Calculated properties

When ordered Cd0.125Zn0.875S0.75Te0.25 (P3m1) (+0.5% biaxial strain in the (11-20) plane) is calculated with DFT (PBEsol), the a-axis lattice constant is 3.965 angstrom, the unit cell dimension c is 26.10 angstrom, the ρ_calc is 4.777 g/cm³, the mean NN distance is 2.372 angstrom, the shortest Zn–X distance (X in the first shell) is 2.306 angstrom and the longest center-to-vertex distance in the Zn coordination polyhedron is 2.627 angstrom.

We ran DFT (PBEsol) on Ti4Ir7Co (C2/m) (at 5 GPa) and found that its a-axis lattice constant is 8.530 angstrom, its cell length b is 5.069 angstrom, its unit cell dimension c is 8.765 angstrom, its ρ_calc is 14.92 g/cm³, its mean NN distance is 2.575 angstrom and its shortest Ir–X distance (X in the first shell) is 2.382 angstrom.

We ran DFT (PBEsol) on MnP-type palladium monosilicide (Pnma) (+1.6% biaxial strain in the (010) plane) and found that its a-axis lattice constant is 5.640 angstrom, its cell length b is 3.367 angstrom, its unit cell dimension c is 6.181 angstrom, its ρ_calc is 7.610 g/cm³, its mean NN distance is 2.447 angstrom and its shortest Pd–X distance (X in the first shell) is 2.447 angstrom. Measurements on PdSi (Pnma) find a = 5.599, b = 3.381, c = 6.133 Å (diffraction, on the paper's own axes). Measurements on unstrained PdSi (Pnma) find a density of 7.69 g/cm³.

When CsMnPtF5 (Imma) is calculated with PBE+U, the a-axis lattice constant is 6.890 angstrom, the cell length b is 7.798 angstrom and the unit cell dimension c is 10.88 angstrom.

We ran DFT (PBE) on ordered In0.5Al0.5P (P-4m2) (-0.5% biaxial strain in the (001) plane) and found that its a-axis lattice constant is 4.024 angstrom, its unit cell dimension c is 5.760 angstrom, its ρ_calc is 3.628 g/cm³, its mean NN distance is 2.438 angstrom, its shortest P–X distance (X in the first shell) is 2.400 angstrom and its longest center-to-vertex distance in the P coordination polyhedron is 2.553 angstrom.

When Ir2Cu3Al3 (P-6m2) (at 2 GPa) is calculated with DFT (PBE), the a-axis lattice constant is 4.202 angstrom, the unit cell dimension c is 7.656 angstrom, the ρ_calc is 9.305 g/cm³, the mean NN distance is 2.462 angstrom, the shortest Al–X distance (X in the first shell) is 2.426 angstrom and the longest center-to-vertex distance in the Al coordination polyhedron is 2.765 angstrom.

We ran DFT (PBEsol) on CsRbSnF6 (P3m1) and found that its a-axis lattice constant is 6.180 angstrom, its unit cell dimension c is 4.909 angstrom, its ρ_calc is 4.613 g/cm³ and its mean NN distance is 2.220 angstrom.

We ran DFT (PBEsol) on WPb2 (P6_222) (-1% biaxial strain in the (0001) plane) and found that its a-axis lattice constant is 5.405 angstrom, its unit cell dimension c is 7.618 angstrom, its ρ_calc is 15.46 g/cm³, its mean NN distance is 2.970 angstrom, its shortest Pb–X distance (X in the first shell) is 2.970 angstrom and its longest center-to-vertex distance in the Pb coordination polyhedron is 3.760 angstrom.

We ran DFT (PBE) on mu-Nb7Ni6 and found that its a-axis lattice constant is 4.927 angstrom, its unit cell dimension c is 26.93 angstrom, its ρ_calc is 8.820 g/cm³, its mean NN distance is 2.568 angstrom, its shortest Nb–X distance (X in the first shell) is 2.560 angstrom and its longest center-to-vertex distance in the Nb coordination polyhedron is 3.158 angstrom.

When O1-NiO2 (P-3m1) (+0.75% biaxial strain in the (0001) plane) is calculated with PBE+D3(BJ), the a-axis lattice constant is 2.839 angstrom, the ρ_calc is 4.949 g/cm³, the mean NN distance is 1.887 angstrom, the shortest O–X distance (X in the first shell) is 1.887 angstrom, the longest center-to-vertex distance in the O coordination polyhedron is 1.887 angstrom and the strain perpendicular to the (0001) plane is -0.826 %.

We ran PBE+D3(BJ) on WSnS3Se (P3m1) and found that its a-axis lattice constant is 3.356 angstrom, its unit cell dimension c is 12.46 angstrom, its ρ_calc is 6.528 g/cm³, its mean NN distance is 2.530 angstrom, its shortest W–X distance (X in the first shell) is 2.454 angstrom and its longest center-to-vertex distance in the W coordination polyhedron is 2.456 angstrom.

When Nb4MnC2S4 (P2/m) (+1% uniaxial strain along [100]) is calculated with DFT (PBEsol), the a-axis lattice constant is 5.703 angstrom, the cell length b is 3.253 angstrom, the unit cell dimension c is 8.481 angstrom, the ρ_calc is 6.267 g/cm³, the mean NN distance is 2.242 angstrom and the shortest C–X distance (X in the first shell) is 2.186 angstrom.